Calculated properties

Task: estimate the DFT (PBEsol) result for RbZn4P2As in P4/mmm.
Answer: volume 21 Å³ per atom

Q: What does BEEF-vdW give for CaZn3Au4 in P4/mmm?
A: The volume is 19 Å³ per atom.

Q: What does DFT (r2SCAN) give for AlB2N3 in Imm2 (at 8 GPa)?
A: The volume is 7 Å³ per atom.

Task: estimate the hybrid DFT (HSE06) result for BaLaNi2As2 in P-3m1.
Answer: volume 22 Å³ per atom

Q: What does DFT (r2SCAN) give for InGa2P3 in P3m1?
A: The volume is 22 Å³ per atom.

Q: What does PET-OMat-S (machine-learned potential) give for Al2B4As3PSb2 in Cm?
A: The volume is 18 Å³ per atom.

Q: What does SevenNet-l3i5 (machine-learned potential) give for BaHfAu2Ga2 in Amm2?
A: The volume is 24 Å³ per atom.

Task: estimate the DFT-LDA result for NaLiTa2S4 in P-3m1.
Answer: volume 16 Å³ per atom

Task: estimate the MS0 result for HfGeN2O in I4mm.
Answer: volume 15 Å³ per atom

Q: What does DFT (r2SCAN) give for Sr3Ag2PdZn3Ga3 in Cm?
A: The volume is 23 Å³ per atom.

Q: What does PET-OMat-S (machine-learned potential) give for K2LiAlH6 in Fm-3m (+1.6% biaxial strain in the (001) plane)?
A: The volume is 12 Å³ per atom.

Task: estimate the r2SCAN+rVV10 result for BaAu2In in R-3m.
Answer: volume 27 Å³ per atom

Task: estimate the DFT-LDA result for MgScTiCSn in Pmmm (+1.5% uniaxial strain along [010]).
Answer: volume 16 Å³ per atom

Task: estimate the r2SCAN+D3(BJ) result for KNa2VO4 in I-42m (at 2.5 GPa).
Answer: volume 14 Å³ per atom

Task: estimate the DFT (PBEsol) result for ScHf4Ti in Amm2.
Answer: volume 21 Å³ per atom

Task: estimate the hybrid DFT (HSE06) result for RbKPdBr4 in Pmmm (at 3 GPa).
Answer: volume 31 Å³ per atom

Task: estimate the PET-OMat-S (machine-learned potential) result for BaAuP in I41md.
Answer: volume 26 Å³ per atom

Task: estimate the r2SCAN-L result for CuGaI4 in I-4 (at 1 GPa).
Answer: volume 34 Å³ per atom
Experiment gives CuGaI4 (I-4) at ambient pressure a volume of 35.91 Å³/atom (diffraction).

Task: estimate the DFT (PBEsol) result for SrCaO4 in C2 (-1.5% biaxial strain in the (001) plane).
Answer: volume 13 Å³ per atom

Task: estimate the PET-OMAD-S (machine-learned potential) result for Sn2GeSi in R3m (-3% biaxial strain in the (0001) plane).
Answer: volume 27 Å³ per atom

Task: estimate the DFT (PBEsol) result for wurtzite CdSe in P63mc (at 1 GPa).
Answer: volume 28 Å³ per atom
In experiments on CdSe (P63mc) at ambient pressure, the volume is 28.05 Å³/atom (diffraction).

Q: What does DFT (r2SCAN) give for BaRh2Ga in R-3m?
A: The volume is 24 Å³ per atom.

Q: What does PET-MAD-S 1.6 (machine-learned potential) give for V4C3 in C2/m?
A: The volume is 10 Å³ per atom.

Task: estimate the DFT (r2SCAN) result for Cd3Mg4S6Se in R3m.
Answer: volume 24 Å³ per atom